DFT results

## orthorhombic V3FeB2 (Pmm2)
DFT-r2SCAN results
volume: 10.2 Å³/atom

## trigonal (CNCl)(CCl4) (P3m1)
r2SCAN+D4 results
formation energy: -0.03 eV/atom

## triclinic Cs2Li4Mo3O12 (P1)
DFT-r2SCAN results
formation energy: -2.29 eV/atom

## trigonal NiI2 (P-3m1)
r2SCAN+rVV10 results
largest atomic moment: 1.40 μB
magnetisation: 0.00 T
lead of parallel spins over the best other order: -10 meV per magnetic atom
experimental value: NiI2 (R-3m): ordered moment = 1.6 μB (for Ni, at 4.2 K)

## soda niter (NaNO3)
r2SCAN+rVV10 results
shear modulus: 17 GPa
Young's modulus: 44 GPa
experimental value: shear modulus = 12 GPa (nitratine, single crystal, 298 K, isotropic average)

## orthorhombic VPd2 (Immm)
DFT-r2SCAN results
density: 10.12 g/cm³
energy above competing phases: -54 meV/atom
cohesive energy: 4.60 eV/atom
states at Fermi level: 0.63 per eV per atom

## trigonal HgAs2O6 (P-31m)
r2SCAN+rVV10 results
formation energy: -1.21 eV/atom

## trigonal LiBe3CrS5 (P3m1)
DFT-PBE results
magnetic moment: 0.00 μB/atom

## orthorhombic K2Mn3FeSb4 (Cmme)
DFT-r2SCAN results
magnetic moment: 0.00 μB/atom

## monoclinic LiAs (P21/c)
DFT-r2SCAN results
magnetic moment: 0.00 μB/atom

## monoclinic Sr2LaTaO6 (P21/c)
r2SCAN+rVV10 results
magnetic moment: 0.00 μB/atom

## Ta2VW6As (P4/nmm), no spin
DFT-r2SCAN results
volume: 16.2 Å³/atom

## orthorhombic CsTaSe3 (Cmc21)
r2SCAN+rVV10 results
volume: 30.2 Å³/atom

## monoclinic Ag2CuSbS3 (Cc)
DFT-HSE06 results
calculated band gap: 1.46 eV

## Ag2Cr3NbS8 (C2)
DFT-r2SCAN results
remark: the magnetic order is undecided
largest atomic moment: 2.78 μB
magnetisation: 0.39 T
lead of parallel spins over the best other order: 1 meV per magnetic atom

## monoclinic K2FeSiO4 (Pc)
DFT-r2SCAN results
volume: 14.5 Å³/atom